C15 GdIr2 | r2SCAN | maximum magnetic moment on an individual atom: 7.11 μ_B | μ_0M_s: 1.52 T | modulus of the electron spin polarization P(EF): 14 % | energy of the lowest non-ferromagnetic order relative to the ferromagnetic state: 18 meV per magnetic atom [lab value: saturation moment per atom 2.28 μB (cubic Laves)]
GdTaIr6 (space group Fm-3m, cubic) | PBE | maximum magnetic moment on an individual atom: 6.87 μ_B | μ_0M_s: 0.63 T | modulus of the electron spin polarization P(EF): 11 % | energy of the lowest non-ferromagnetic order relative to the ferromagnetic state: 4 meV per magnetic atom
ThNTe (space group P4/nmm, tetragonal) | r²SCAN+rVV10 | maximum magnetic moment on an individual atom: 0.37 μ_B | μ_0M_s: 0.00 T | modulus of the electron spin polarization P(EF): 0.0 % | energy of the lowest non-ferromagnetic order relative to the ferromagnetic state: -9 meV per magnetic atom
FeMoO4Cl (space group P4/nmm) | r²SCAN+U+rVV10 | maximum magnetic moment on an individual atom: 3.93 μ_B | μ_0M_s: 0.00 T | energy of the lowest non-ferromagnetic order relative to the ferromagnetic state: -38 meV per magnetic atom
LaYHf2Be5 (space group P-3m1, trigonal) | r2SCAN | maximum magnetic moment on an individual atom: 0.19 μ_B | μ_0M_s: 0.00 T | modulus of the electron spin polarization P(EF): 0.0 % | energy of the lowest non-ferromagnetic order relative to the ferromagnetic state: -1.6 meV per magnetic atom
SrMo2N3 (space group Cmmm, orthorhombic) | r²SCAN+rVV10 (remark: the magnetic order is undecided) | maximum magnetic moment on an individual atom: 0.30 μ_B | μ_0M_s: 0.00 T | modulus of the electron spin polarization P(EF): 0.0 % | energy of the lowest non-ferromagnetic order relative to the ferromagnetic state: -4 meV per magnetic atom
PdTaVS6 (space group Cm) | r²SCAN+rVV10 (remark: the magnetic order is undecided) | maximum magnetic moment on an individual atom: 0.15 μ_B | μ_0M_s: 0.01 T | modulus of the electron spin polarization P(EF): 10 % | energy of the lowest non-ferromagnetic order relative to the ferromagnetic state: 0.0 meV per magnetic atom
rhombohedral La2NiMnO6 (space group R-3, rhombohedral) | r²SCAN+U | maximum magnetic moment on an individual atom: 2.73 μ_B | μ_0M_s: 0.50 T | energy of the lowest non-ferromagnetic order relative to the ferromagnetic state: 25 meV per magnetic atom [lab value: La2NiMnO6 (P21/c): saturation moment per atom 0.42 μB (polycrystal, magnetization at 5 K); La2NiMnO6 (double perovskite): ordered moment 3 μB (ceramic, for Mn, neutron diffraction)]
CaMo6Se2S6 (space group R-3, rhombohedral) | r2SCAN (remark: the magnetic order is undecided) | maximum magnetic moment on an individual atom: 0.12 μ_B | μ_0M_s: 0.05 T | modulus of the electron spin polarization P(EF): 15 % | energy of the lowest non-ferromagnetic order relative to the ferromagnetic state: 1 meV per magnetic atom
Ni3OsIr2Pt2 (space group P4mm, tetragonal) | r2SCAN (remark: the magnetic order is undecided) | maximum magnetic moment on an individual atom: 0.98 μ_B | μ_0M_s: 0.32 T | modulus of the electron spin polarization P(EF): 24 % | energy of the lowest non-ferromagnetic order relative to the ferromagnetic state: 0.0 meV per magnetic atom
DyAcSi (space group Pnma, orthorhombic) | r2SCAN (remark: 4f moments left out) | maximum magnetic moment on an individual atom: 0.26 μ_B | μ_0M_s: 0.00 T | modulus of the electron spin polarization P(EF): 0.0 % | energy of the lowest non-ferromagnetic order relative to the ferromagnetic state: -89 meV per magnetic atom
EuTiN2 (space group Pmmn) | r2SCAN | maximum magnetic moment on an individual atom: 6.58 μ_B | μ_0M_s: 1.46 T | modulus of the electron spin polarization P(EF): 81 % | energy of the lowest non-ferromagnetic order relative to the ferromagnetic state: 6 meV per magnetic atom
Eu2O2Te (space group I4/mmm) | r2SCAN | maximum magnetic moment on an individual atom: 6.12 μ_B | μ_0M_s: 1.35 T | modulus of the electron spin polarization P(EF): 75 % | energy of the lowest non-ferromagnetic order relative to the ferromagnetic state: 7 meV per magnetic atom
PbGd2I2 (space group P-3m1, trigonal) | r²SCAN+rVV10 | maximum magnetic moment on an individual atom: 7.10 μ_B | μ_0M_s: 0.00 T | energy of the lowest non-ferromagnetic order relative to the ferromagnetic state: -19 meV per magnetic atom
K3MnO4 (space group I-42m, tetragonal) | r²SCAN+U | maximum magnetic moment on an individual atom: 1.57 μ_B | μ_0M_s: 0.00 T | energy of the lowest non-ferromagnetic order relative to the ferromagnetic state: -1 meV per magnetic atom
Heusler Ni2MnSn (space group Fm-3m) | r2SCAN | maximum magnetic moment on an individual atom: 3.84 μ_B | μ_0M_s: 0.95 T | modulus of the electron spin polarization P(EF): 22 % | energy of the lowest non-ferromagnetic order relative to the ferromagnetic state: 83 meV per magnetic atom [lab value: saturation magnetisation 0.754 T (full Heusler, approximate value)]